Computed values

1. trigonal YLu in P-3m1, No. 164, 2/2 SL: r²SCAN volume 31.3 Å³ per atom
2. PdPtB in Pmn21, 1 + 1 superlattice: HSE volume 12.8 Å³ per atom
3. orthorhombic Ni2Pd2Au in Pmmm, No. 47, 1/1 SL: MACE-MPA-0 (machine-learned potential) volume 14.3 Å³ per atom
4. YbPdSb in F-43m: SevenNet-l3i5 (machine-learned potential) volume 24.3 Å³ per atom; vs experiment: volume 22.42 Å³/atom (diffraction)
5. trigonal NaAgCdSeS in P3m1, No. 156, 2/2 SL: r2SCAN-L volume 22.9 Å³ per atom
6. cubic MnRhCoAl in F-43m, No. 216: SevenNet-l3i5 (machine-learned potential) volume 12.9 Å³ per atom
7. rhombohedral ordered Hf2Zr1.5Ti1.5Rh in R-3m, No. 166, 1/1 SL: r²SCAN volume 19.5 Å³ per atom
8. Hf2TaNbSi2 in Pma2, 1 + 1 superlattice: GGA-PBEsol volume 16.9 Å³ per atom
9. tetragonal HfTiGe in P4/mbm, No. 127, 1/1 SL: GGA-PBEsol volume 17.4 Å³ per atom
10. trigonal NbMoRu2Co2 in P-3m1, No. 164, 2/2 SL: r²SCAN volume 13.3 Å³ per atom
11. cubic Li2YAg in F-43m, No. 216: HSE volume 21.5 Å³ per atom
12. hexagonal SnTe2 (tin ditelluride) in P6_3mc, No. 186: GGA-PBEsol volume 30.1 Å³ per atom
13. Ru2Ni4Al2C in P4/mmm: GGA-PBEsol volume 11.4 Å³ per atom
14. trigonal TiNbNi2Cu2 in P-3m1, No. 164: BEEF-vdW volume 13.4 Å³ per atom
15. Ti6TlInN2 in P4/mmm, 1 + 1 superlattice: r²SCAN volume 14.7 Å³ per atom
16. tetragonal SrZnIn2Sn in I4mm, No. 107: r²SCAN volume 26.6 Å³ per atom
17. rhombohedral TaRhCuPt3 in R3m, No. 160: GGA-PBEsol volume 15.0 Å³ per atom
18. tetragonal Ta2MoFe in P4/mmm, No. 123: DFT-LDA volume 14.8 Å³ per atom
19. ErIrSi3 in I4mm: GGA-PBEsol volume 16.7 Å³ per atom
20. orthorhombic Hf2CuPd in Pmm2, No. 25, 3/3 SL: r²SCAN volume 17.4 Å³ per atom
21. periclase (magnesium monoxide): vdW-DF volume 10.0 Å³ per atom; vs experiment: volume 9.35 Å³/atom (300 K, diffraction)
22. orthorhombic BeCu2SiS4 in Amm2, No. 38: r²SCAN volume 16.6 Å³ per atom
23. monoclinic Hf2Fe7 in C2/m, No. 12: PET-OMat-S (machine-learned potential) volume 13.3 Å³ per atom
24. tetragonal BaFeCoP2 in I-4m2, No. 119: GGA-PBEsol volume 17.1 Å³ per atom